Simulation summary

Within LDA, In substituting for Zn in CdZnTe2 in R3m (1 in 7) is found to have a calculated maximum bandgap in the neighbourhood of the Fermi energy of 0.364 eV and a calculated energy gap between occupied and unoccupied states of 0.000 eV.
Within WC, a neutral vacant Se site (Va_Se) (site 2 of 4) in a sheet of Hf3TiSe8 (cell size N_atoms = 36) is found to have a calculated maximum bandgap in the neighbourhood of the Fermi energy of 0.799 eV and a calculated energy gap between occupied and unoccupied states of 0.000 eV.
A neutral vacant N site (Va_N) (next to 5 Sc and 1 Y) in monoclinic YSc2N3 in No. 11 (cell size N_atoms = 24) was studied in TM, where its calculated maximum bandgap in the neighbourhood of the Fermi energy equals 0.345 eV and its calculated energy gap between occupied and unoccupied states equals 0.000 eV.
Measurements on undoped GaSe (P63/mmc) find a band gap of 2.0 eV. Substitutional B on the Ga site (B_Ga) in β-GaSe in No. 194 (substitution level 1/16) was studied in DD-PBE0, where its calculated maximum bandgap in the neighbourhood of the Fermi energy equals 1.718 eV and its calculated energy gap between occupied and unoccupied states equals 1.718 eV.